Simulation summary

SrMnCmO4 in I4mm | r2SCAN (remark: the magnetic order is undecided) | maximum atomic magnetic moment μ_max 6.34 μ_B | saturation magnetisation μ_0M_s 0.38 T | magnitude of the spin polarization at the Fermi level 100 % | energy of the lowest non-ferromagnetic order relative to the ferromagnetic state -19 meV per magnetic atom
FeCoKS2 in C222 | r2SCAN | calculated density 3.86 g/cc | formation energy with respect to competing phases 62 meV atom⁻¹ | cohesion energy 4.01 eV/atom
MoPt3 in P63/mmc | PBE | bulk elastic modulus 263 GPa
ScRuAs in P-62m | r²SCAN+rVV10 | average volume per atom 16.0 Å^3/atom
K2Rb3I5 in C2/m | r²SCAN+rVV10 | calculated density 3.11 g/cc | formation energy with respect to competing phases 56 meV atom⁻¹ | cohesion energy 2.81 eV/atom
Hg3CdCl4 in C2/m | r²SCAN+D4 | calculated density 6.51 g/cc | formation energy with respect to competing phases 86 meV atom⁻¹
Bi3CaSr2Cs3 in Pmmn | HSE06 | theoretical minimum direct band gap 1.54 eV
Y2SrSe4 in C2/m | HSEsol | theoretical band gap E_g 2.47 eV
AlZn3Pt in P213 | r²SCAN+rVV10 | heat of formation -0.41 eV/atom
W2NCl8 in P-1 | r²SCAN+U+rVV10 | calculated density 4.12 g/cc | formation energy with respect to competing phases 40 meV atom⁻¹
Ni3O2(OH)4 in C2/m | r2SCAN | average volume per atom 7.7 Å^3/atom
InCdRb3Cl6 in R-3c | r²SCAN+rVV10 | magnetic moment per atom 0.00 μ_B/atom
Al3RhSc2 in Cmcm | r2SCAN | average volume per atom 17.1 Å^3/atom
Tl3PS4 in I-43m | HSE06 | theoretical minimum direct band gap 2.57 eV; vs expt.: Tl3PS4 (Pnma): band gap 2.0 eV (from S K emission and absorption edges, error 0.2 eV, X-ray emission and absorption)
Ti2HfO6 in C2/m | r²SCANh | average volume per atom 10.2 Å^3/atom
KPF6 in R-3m | PBE | average volume per atom 14.6 Å^3/atom; vs expt.: KPF6 (Pa-3): volume 14.32 Å³/atom (diffraction)
ScMnO4 in I41/a | r2SCAN | calculated density 4.42 g/cc | formation energy with respect to competing phases 177 meV atom⁻¹ | cohesion energy 5.56 eV/atom
Cr2VSiB4 in Pmmm | PBE | average volume per atom 8.5 Å^3/atom
CuLi2As in F-43m | HSE06 | theoretical minimum direct band gap 1.37 eV | calculated density 4.78 g/cc
Hf5Sc2O13 in P1 | PBEsol | isochoric thermal pressure coefficient γ_V at 300 K calculated with PBEsol 5.51 MPa/K
FeAsO4 in F-43m | r²SCAN+U | calculated density 2.42 g/cc | formation energy with respect to competing phases 96 meV atom⁻¹; vs expt.: FeAsO4 (monoclinic, P21/c): density 4.32 g/cm³ (single crystal, specific gravity)
Bi3HgMg2Rb3 in Pmmn | r²SCAN+rVV10 | calculated density 5.95 g/cc | formation energy with respect to competing phases 27 meV atom⁻¹ | cohesion energy 2.12 eV/atom
NaMnB2O5 in P-1 | r²SCAN+U | heat of formation -2.38 eV/atom
Ca2In in Pnma | PBE | average volume per atom 32.4 Å^3/atom; vs expt.: volume 32.53 Å³/atom (diffraction)